Formula  Symmetry  Case  Method  V/N [Å³ per atom]  experiment
Sr2CdH6  P-3m1  -  DFT (r2SCAN)  13  -
C26H18N4Ni  Cmc21  -  rVV10  9  volume 9.38 Å³/atom (150 K, diffraction)
ordered Sr0.25Ca0.75Po  Pm-3m  -  PET-MAD-S 1.6 (machine-learned potential)  36  -
Sb3Se3O  P63/m  -  SevenNet-0 (machine-learned potential)  27  -
HfFe4Zr  F-43m  +1% uniaxial strain along [001]  DFT (PBEsol)  14  -
Ba2CuPd3Zn4  C222  +2% uniaxial strain along [100]  DFT (PBEsol)  20  -
Zn2CuGaSe4  Pmm2  -  DFT (r2SCAN)  22  -
YTiAu6  P1  50% unlike-species pairs, P1 ordering  PET-OMat-S (machine-learned potential)  19  -
GeH2ClI  Pna21  at p = 6 GPa  rVV10  18  -
ordered TiTa0.5Nb0.5Co6  P4/mmm  uniaxial [100] strain of -1.6%  SevenNet-0 (machine-learned potential)  12  -
cherepanovite (rhodium monoarsenide)  -  uniaxial [001] strain of -1.6%  DFT (PBEsol)  15  unstrained RhAs (Pnma): volume 15.09 Å³/atom (diffraction)
MnCd7SeTe7  Pmm2  -  DFT (PBEsol)  33  -
CsNaMg2P2  P4mm  -  vdW-DF2  28  -
Ru3CoAgAl4  Fmm2  +2.4% equibiaxial strain in (001)  SevenNet-l3i5 (machine-learned potential)  14  -
Y4FeRuCo2  Pm  -  MACE-MPA-0 (machine-learned potential)  21  -
ordered Hg0.75Zn0.25S0.5Se0.5  Cmm2  -  DFT (r2SCAN)  26  -
Lu2Ni8ZnAu  P-4m2  -  N12  13  -
LiGa6Al  P4/mmm  at 10 GPa  DFT-LDA  14  -
BaBi2O4  R-3m  -  rev-vdW-DF2  21  -
Sc2VAsO8  Amm2  +2.25% equibiaxial strain in (001)  hybrid DFT (HSE06)  13  -
ordered Zr0.5Ti0.5NH  P4mm  -  MACE-MPA-0 (machine-learned potential)  10  -
Ti2Si2WC5  P3m1  -  DFT (PBEsol)  12  -
Co4RhNiAl6  Imm2  uniaxial [001] strain of -1%  PET-OMat-S (machine-learned potential)  12  -
Ba2IrPtSe6  Fm-3m  -  LAK  27  -
cerium fluorosulfide (CeSF)  P4/nmm  -  DFT (PBEsol)  17  volume 18.45 Å³/atom (diffraction)
Cu3Ag  Pmm2  -  SevenNet-l3i5 (machine-learned potential)  13  -
ordered Cd0.5Hg0.5Se0.75S0.25  Pm  -  DFT-LDA  26  -
IrCr2SbO8  Cmmm  uniaxial [001] strain of -1.5%  DFT (PBEsol)  10  -
ordered In0.75Ga0.25TaO4  C2  -  DFT (r2SCAN)  12  -
calcium fluoride hydride (CaHF)  P4222  -  SCAN+rVV10  13  -
TaCu6Al5  Cmmm  +0.8% equibiaxial strain in (001)  DFT (PBEsol)  13  -
A15 Nb3Ir  -  -  MACE-MPA-0 (machine-learned potential)  17  volume 16.89 Å³/atom (diffraction)